Computed values

Measurements on RuP2 (Pnnm) find an optical gap of 0.8 eV (300 K, direct). According to hybrid DFT (HSE06), marcasite-type RuP2 (Pnnm) has a calculated widest band gap in the vicinity of the Fermi level of 1.181 eV and a calculated E_gap (HOMO-LUMO) of 1.181 eV.

At the DFT (PBE) level, the (311) facet of Ni (5.2 Å thick film) shows a magnetic moment of 0.7 Bohr magnetons per atom.

According to DFT (PBE), the (001) facet of galena (PbS) (Fm-3m, no. 225) (6.0 Å thick film) has a surface energy of 0.1 J/m².

According to DFT (PBEsol), a Ga atom occupying a Cd lattice site in trigonal CdHgSe2 (P3m1, no. 156) (sublattice concentration 1/9) has a cell length a of 4.342 Å, a c of 6.999 Å, an average distance from the impurity site to the 4 nearest atoms of 2.478 Å and a change in average atomic volume of -0.372 %.

At the DFT (PBE) level, the (110) facet of cubic RuGe (Pm-3m, no. 221) (4.3 Å thick film) shows a WF of 4.6 eV.

At the DFT (r2SCAN) level, monoclinic ZnSnAsP (Cc, no. 9) shows a calculated energy gap of 0.8 eV.

According to DFT (LDA), a 2D slab of rhombohedral CrCl3 (layer count 2) has a conduction band minimum below the vacuum level of 5.0 eV.

According to PBE+D3(BJ), a Sb atom occupying a Ta lattice site in hexagonal TaWS4 (P-6m2, no. 187) (sublattice concentration 1/4) has an energy of substitution of 4.8 eV.

At the PET-MAD-S 1.6 (machine-learned potential) level, monoclinic AlGa7As4Sb4 (Pm, no. 6) shows a formation energy of -0.3 eV atom⁻¹.

Measurements on Si0.5Ge0.5 (alloy, amorphous) find an optical gap of 1.43 eV (film, hydrogenated a-Si,Ge:H, about 50 at.% Ge, magnetron sputtered, Tauc plot). At the DFT (PBEsol) level, a Ga atom occupying a Si lattice site in zinc-blende SiGe (6.25% Ga doping) shows a calculated widest band gap in the vicinity of the Fermi level of 0.404 eV and a calculated E_gap (HOMO-LUMO) of 0.000 eV.

Measurements on ZnO (hexagonal, P63mc) find a band gap of 3.3 eV. According to PBE+D3(BJ), cubic ZnO (Pm-3n, no. 223) has a calculated energy gap of 1.0 eV.

At the DFT (PBEsol) level, orthorhombic TiNbMo2 (Imm2, no. 44) shows a density of electronic states g(E) within roughly 0.2 eV on either side of the Fermi level of 0.843 states/eV per atom and an average band velocity magnitude at E_F of 4.384 10⁵ m/s.

At the revPBE level, the (010) surface of Li2AgCl3 (Immm) (7.9 Å film) (remark: doubtful: it includes the strain energy of another functional's geometry) shows a surface energy of 0.0 J/m².

According to WC, the (100) surface of LiAg2Br3 (Cmmm) (8.4 Å film) has an ionization energy of 5.1 eV.

At the DFT (PBEsol) level, an Ag atom occupying a Zn lattice site in orthorhombic Mg3ZnO4 (Cmmm, no. 65) (sublattice concentration 1/4) shows an energy of substitution of 3.8 eV.

According to PET-MAD-S 1.6 (machine-learned potential), rhombohedral InAlPAs (R3m, no. 160) has a formation energy of -0.5 eV atom⁻¹.

At the DFT (PBEsol) level, a Zr atom occupying a Ti lattice site (site 2 of 2) in rhombohedral MnFeTi2O6 (R3, no. 146) (sublattice concentration 1/8) (remark: not the ground state) shows a cell length a of 5.106 Å, a c of 13.93 Å, an average distance from the impurity site to the 6 nearest atoms of 2.092 Å and a change in average atomic volume of 1.870 %.

At the revPBE+D3 level, a 2D slab of rhombohedral BiSbSTe2 (R3m, no. 160) (layer count 3) shows an energy of cleavage of 0.6 J/m².

At the LAK level, Ta2GaC MAX phase (P6_3/mmc, no. 194) shows a density of electronic states g(E) within roughly 0.4 eV on either side of the Fermi level of 0.313 states/eV per atom.

According to DFT (LDA), tetragonal CuNi3Zn4 (I4/mmm, no. 139) has a formation energy of -0.3 eV atom⁻¹.

As measured, BiFeO3 (R3c) has an ordered moment of 3.9 μB (for Fe, give or take 0.2, including the spin that spreads onto neighbouring oxygen, at 5 K, by inelastic neutron scattering, on a single crystal). According to BLYP, rhombohedral BiFeO3 (remark: not the ground state) has a density of electronic states g(E) within roughly 0.4 eV on either side of the Fermi level of 0.627 states/eV per atom, a spin polarisation of the electronic states near the Fermi level of -52.96 % and a largest atomic spin magnetic moment of 3.122 μB.

According to DFT (PBEsol), Cs2NbSbW2O12 (C2/m) (remark: doubtful: the cell and its end members may not have kept one structure) has an enthalpy of mixing ΔH_mix from the Imma end members CsSbWO6 and CsNbWO6 of -3.121 meV/atom.

At the PW91 level, the (0001) facet of hexagonal Mn3Sn (P6_3/mmc, no. 194) (8.5 Å thick film) (remark: doubtful: it includes the strain energy of another functional's geometry) shows a surface energy of 1.5 J/m².

According to optB88-vdW, hexagonal TaSe2 (P6_3/mmc, no. 194) has a density of electronic states g(E) within roughly 0.2 eV on either side of the Fermi level of 0.825 states/eV per atom.

At the DFT (r2SCAN) level, a Sb atom occupying a Mo lattice site (next to 3 Se and 3 Te) in trigonal Mo2Se3Te (P3m1, no. 156) (sublattice concentration 1/8) (remark: doubtful: it includes the strain energy of another functional's geometry) shows an energy of substitution of 4.3 eV.

At the PBE+D3(BJ) level, rhombohedral BiSb3Se2Te4 (R3m, no. 160) shows a formation energy of -0.2 eV atom⁻¹.

According to DFT (r2SCAN), cubic Fe4AlGeO8 (F-43m, no. 216) (remark: doubtful: it includes the strain energy of another functional's geometry) has an enthalpy of mixing ΔH_mix from the Fd-3m end members Fe2AlO4 and Fe2GeO4 of -7.820 meV/atom.

At the DFT (PBE) level, the (11-20) surface of InGaAlAs3 (P3m1) (8.3 Å film) shows a conduction band minimum below the vacuum level of 3.9 eV.

According to DFT (r2SCAN), the (100) facet of orthorhombic Fe3NiP2 (Pmn2_1, no. 31) (5.3 Å thick film) (remark: doubtful) has a WF of 4.7 eV.

At the PET-MAD-S 1.6 (machine-learned potential) level, a Se atom occupying an As lattice site in tetragonal Al2PAs (P-4m2, no. 115) (sublattice concentration 1/8) shows an energy of substitution of -0.5 eV.

At the DFT (PBEsol) level, monoclinic Ti4Pt12Si15Ge (Cm, no. 8) shows a density of electronic states g(E) within roughly 0.4 eV on either side of the Fermi level of 0.493 states/eV per atom.

At the DFT (r2SCAN) level, tetragonal AgBiMo2O8 (I-4, no. 82) (remark: doubtful: it includes the strain energy of another functional's geometry) shows a formation energy of -1.8 eV atom⁻¹.